Simulation summary

Calculations on zinc-blende TiC (F-43m) with DFT-PBEsol yield a cell parameter a of 4.685 Å, a density of 3.867 g/cc and a mean NN distance of 2.029 Å. Experimentally, TiC (face-centred cubic, Fm-3m) has a density of 4.93 g/cm³ (298 K).
With DFT-PBEsol, we obtain for triclinic H6Li2O10SSe (P1) a cell parameter a of 5.361 Å, a lattice constant b of 5.460 Å, a unit-cell edge length c of 7.614 Å, a density of 2.451 g/cc, a mean NN distance of 1.326 Å and a minimum first-shell distance around Se of 1.632 Å.
Calculations on monoclinic As2CrKS7 (C2) with DFT-PBEsol yield a cell parameter a of 8.862 Å, a lattice constant b of 9.796 Å, a unit-cell edge length c of 6.336 Å, a density of 2.838 g/cc, a mean NN distance of 2.303 Å and a β (conventional cell) of 98.14 °.
With DFT-PBE, we obtain for Ni9Pt2Pd (P4/mmm) a cell parameter a of 3.651 Å, a unit-cell edge length c of 10.95 Å, a density of 11.66 g/cc and a mean NN distance of 2.579 Å.
With DFT-PBE, we obtain for Sn2SSe (Pmm2) (+2% biaxial strain in the (001) plane) a cell parameter a of 4.277 Å, a lattice constant b of 6.080 Å, a unit-cell edge length c of 4.224 Å, a density of 5.269 g/cc, a mean NN distance of 2.872 Å and a minimum first-shell distance around Sn of 2.788 Å.
With DFT-PBE, we obtain for tetragonal Au6PdPt (P4/mmm) (-2.4% biaxial strain in the (001) plane) a cell parameter a of 4.014 Å, a unit-cell edge length c of 8.505 Å, a density of 17.97 g/cc, a mean NN distance of 2.838 Å, a minimum first-shell distance around Pt of 2.838 Å and a largest Pt–ligand distance in the first coordination shell of 2.929 Å.
Calculations on defect chalcopyrite In2Se4Zn (+1% biaxial strain in the (001) plane) with DFT-PBE yield a cell parameter a of 5.868 Å, a unit-cell edge length c of 11.66 Å, a density of 5.055 g/cc, a mean NN distance of 2.547 Å, a minimum first-shell distance around In of 2.639 Å and a largest In–ligand distance in the first coordination shell of 2.644 Å. Experiment gives unstrained In2Se4Zn (I-4) a = 5.71 Å. Experiment gives unstrained In2Se4Zn (defect chalcopyrite, I-4) a density of 5.44 g/cm³.
With DFT-PBE, we obtain for thortveitite-type Ge2In2O7 (C2/m) (at 10 GPa) a cell parameter a of 6.663 Å, a lattice constant b of 8.621 Å, a unit-cell edge length c of 4.902 Å, a density of 5.853 g/cc, a mean NN distance of 1.811 Å and a minimum first-shell distance around In of 2.103 Å. In the lab, Ge2In2O7 (C2/m) shows a = 6.647, b = 8.773, c = 4.918 Å (300 K, X-ray diffraction, on the paper's own axes).